Simulation summary

We ran LDA+U on CdCrF6 in R-3, rhombohedral and found that its largest spin moment on one atom is 1.734 μB.
When NdPd2Sn2 in I4/mmm, tetragonal (-3% uniaxial strain along [100], other dimensions held) is calculated with PBEsol, the largest spin moment on one atom is 3.165 μB, the energy relative to the unstrained cell is 6.262 meV/atom and the uniaxial stress, positive in tension is -3.165 GPa.
When C4H12Br2CuN20 in P4nc, tetragonal is calculated with PBEsol+D3(BJ), the largest spin moment on one atom is 0.594 μB.
When manganese hexafluorotitanate (MnTiF6) in Fm-3m, cubic (-0.5% biaxial strain in the (111) plane) is calculated with PBEsol, the largest spin moment on one atom is 4.516 μB, the magnetocrystalline anisotropy (positive for an easy axis) is 0.000 meV/atom, the magnetocrystalline anisotropy per volume (positive for an easy axis) is 0.001 MJ/m³, the energy relative to the unstrained cell is 0.253 meV/atom and the mean in-plane stress, positive in tension is -0.355 GPa.
When LiVC2O6 in R-3, rhombohedral is calculated with HSE06, the largest spin moment on one atom is 1.696 μB.
We ran WC on BaSrScFeO6 in F-43m, cubic and found that its largest spin moment on one atom is 2.201 μB.
Experiment gives TiMnO3 (R3c) at ambient pressure an ordered moment of 3.9 μB (for Mn, 2 K, neutron diffraction). When TiMnO3 in R3c, rhombohedral (at 2.5 GPa) is calculated with LDA+U, the largest spin moment on one atom is 4.554 μB.
When RbCoBiCl6 in P312 (spins ferromagnetic) is calculated with SCAN, the largest spin moment on one atom is 2.551 μB.
We ran PBEsol on rubidium hexafluoromanganate(IV) (Rb2MnF6) in P63mc, hexagonal (spins alternating (0001) planes) and found that its largest spin moment on one atom is 2.376 μB and its energy relative to the ferromagnetic start is 0.31 meV per Mn atom.
We ran r2SCANh on MnMoS4Cl in P4/nmm, tetragonal and found that its largest spin moment on one atom is 3.885 μB.
As measured, Ca2FeMoO6 (P21/c) has an ordered moment of 4 μB (for Fe, neutron diffraction). We ran HSE06 on Ca2FeMoO6 in Fm-3m, cubic and found that its largest spin moment on one atom is 0.009 μB.
We ran r²SCAN on La2FeCoO6 in R-3 (-2.25% uniaxial strain along [0001]) and found that its largest spin moment on one atom is 3.927 μB, its energy relative to the unstrained cell is 4.872 meV/atom and its uniaxial stress, positive in tension is -5.882 GPa.
We ran B1WC on C6H14Cl4CoAs2 in P21/c, monoclinic and found that its largest spin moment on one atom is 2.558 μB.
When Ag2CrS2F in P-3m1, trigonal (spins up-up-down-down) is calculated with GAM, the largest spin moment on one atom is 3.219 μB and the energy relative to the parallel start is 87.06 meV per Cr atom.
We ran r²SCAN on CsK2MnSe4 in I-42m, tetragonal (spins up-up-down) and found that its largest spin moment on one atom is 2.346 μB and its energy relative to the parallel start is -2.031 meV per Mn atom.
When α-Sr2VO4 in I4/mmm (+0.75% biaxial strain in the (001) plane) is calculated with HSE06, the largest spin moment on one atom is 1.032 μB.
We ran LDA+U on CrAsSe in Pca21 (spins 90° spiral) and found that its largest spin moment on one atom is 3.035 μB and its energy relative to the parallel start is 42.26 meV per Cr atom.
When MgMn3SeSTe2 in Cm, monoclinic (on the lattice of MgCd3SeSTe2) is calculated with r²SCAN, the largest spin moment on one atom is 4.499 μB.
We ran HSE06 on CsNiO2 in Cmcm (spins alternating (110) planes) and found that its largest spin moment on one atom is 0.551 μB.
When marcasite cobalt pernitride is calculated with HSE06, the largest spin moment on one atom is 0.473 μB.
When Ca2MnO3 in Immm, orthorhombic is calculated with PBEsol+SOC, the largest spin moment on one atom is 4.356 μB and the largest orbital moment on one atom, in size is 0.001 μB.
When Na2MnSiSe4 in P-4, tetragonal (+0.5% biaxial strain in the (100) plane) is calculated with PBEsol, the largest spin moment on one atom is 4.035 μB, the energy relative to the unstrained cell is 0.099 meV/atom and the mean in-plane stress, positive in tension is 0.212 GPa.
We ran LDA+U on MnGeBr4 in C2/m, monoclinic (on the lattice of MnGeCl4) and found that its largest spin moment on one atom is 4.533 μB.
When AgCr4MnSe8 in F-43m, cubic is calculated with sX-LDA, the largest spin moment on one atom is 4.634 μB.